Calculated properties

Task: estimate the DFT-PBEsol result for RhPtAg (P4/nmm).
Answer: electronic density of states near the Fermi level (within about 0.4 eV) 0.947 states/eV per atom, VRH shear modulus G 86.44 GPa, polycrystalline Young's modulus (Hill) 228.3 GPa, elastic constant C$_{11}$ 383.5 GPa, elastic constant C$_{12}$ 113.8 GPa and elastic constant C$_{13}$ 161.2 GPa

Q: What does DFT-PBEsol give for the (100) surface of V$_{5}$Pd$_{7}$ (C2/m) (d$_{slab}$ = 8.1 Å)?
A: The calculated bandgap is 0.00 eV.

Task: estimate the DFT-PBEsol result for B$_{4}$PAsBi$_{2}$ (R3m).
Answer: V/N 16.2 Å³ per atom

Q: What does DFT (LDA) give for a rhenium substitutional on copper (Re$_{\mathrm{Cu}}$) in Cu$_{2}$CdGeTe$_{4}$ (I$\bar{4}$2m) (substituted fraction x = 1/8)?
A: The calculated energy of the lowest unoccupied state relative to the highest occupied state is 0.000 eV.

Task: estimate the DFT-r2SCAN result for the (100) surface of Zr$_{2}$AuAl$_{2}$ (P4/mbm) (d$_{slab}$ = 13.1 Å).
Answer: specific surface energy 1.90 J/m^2

Task: estimate the N12 result for the (100) surface of Cd2Zn3S4Se (I-4m2) (5.9 Å film).
Answer: calculated min. direct gap 1.954 eV

Task: estimate the evGW@r2SCAN result for Mg substituting for Zn in ZnO2 (Pa-3) (12.5% Mg).
Answer: calculated widest DOS gap near the Fermi level E$_{F}$ 6.329 eV and calculated energy of the lowest unoccupied state relative to the highest occupied state 6.329 eV
Experiment gives ZnO2 (Pa-3) a band gap of 4.5 eV (nanostructure, optical measurement).

Task: estimate the DFT-PBEsol result for the (010) surface of Hf$_{5}$ZrRu$_{6}$ (Cmmm) (d$_{slab}$ = 20.5 Å).
Answer: calculated bandgap 0.00 eV